Simulation summary

ScYN2 (R-3m) was studied in PET-OMat-S (machine-learned potential) (remark: without LO-TO splitting), where its highest-frequency Γ mode without LO–TO splitting equals 587 cm^-1.

Within PET-OMAD-S (machine-learned potential), trigonal Mo2Nb (P-3m1) (remark: without LO-TO splitting) is found to have a highest-frequency Γ mode without LO–TO splitting of 225 cm^-1.

Al2PCl (Pmn21) was studied in MACE-MPA-0 (machine-learned potential) (remark: without LO-TO splitting), where its highest-frequency Γ mode without LO–TO splitting equals 504 cm^-1.

Within PET-OMat-S+D3(BJ) (machine-learned potential), In3V3N8 (P-6) (remark: without LO-TO splitting) is found to have a highest-frequency Γ mode without LO–TO splitting of 898 cm^-1.

La2O3 (P-3m1) (+2.4% biaxial strain in the (10-10) plane, other dimensions held) was studied in LDA (remark: without LO-TO splitting), where its highest-frequency Γ mode without LO–TO splitting equals 431 cm^-1. Experimentally, unstrained La2O3 (P-3m1) has a highest zone-centre phonon of 408 cm⁻¹ (single crystal, Raman spectroscopy).

Within PBE+D3(BJ), orthorhombic Mo3WS8 (Pmm2) (+5.4% shear strain between [100] and [010]) (remark: without LO-TO splitting) is found to have a highest-frequency Γ mode without LO–TO splitting of 468 cm^-1.

monoclinic indium monoselenide (C2/m) (+2.25% uniaxial strain along [010], other dimensions held) was studied in PET-OMAD-S+D3(BJ) (machine-learned potential) (remark: without LO-TO splitting), where its highest-frequency Γ mode without LO–TO splitting equals 217 cm^-1. When unstrained InSe (γ (3R), R3m) is measured, the highest zone-centre phonon is 225 cm⁻¹ (single crystal, A1 nonpolar mode, Raman scattering).

tetragonal GeBiSbS4 (I-4m2) was studied in PET-OMat-S (machine-learned potential) (remark: without LO-TO splitting), where its highest-frequency Γ mode without LO–TO splitting equals 228 cm^-1.

Within PET-MAD-S 1.6 (machine-learned potential), monoclinic PtZrS2Te2 (Cm) (remark: without LO-TO splitting) is found to have a highest-frequency Γ mode without LO–TO splitting of 378 cm^-1.

Hg2ZnSe3 (C2) was studied in PBE (remark: without LO-TO splitting), where its highest-frequency Γ mode without LO–TO splitting equals 225 cm^-1.

Hf2Sn3O10 (Cmmm) was studied in PBE (remark: without LO-TO splitting), where its highest-frequency Γ mode without LO–TO splitting equals 731 cm^-1.

trigonal Sn6CuNi5 (P-3m1) was studied in PBEsol (remark: without LO-TO splitting), where its highest-frequency Γ mode without LO–TO splitting equals 263 cm^-1.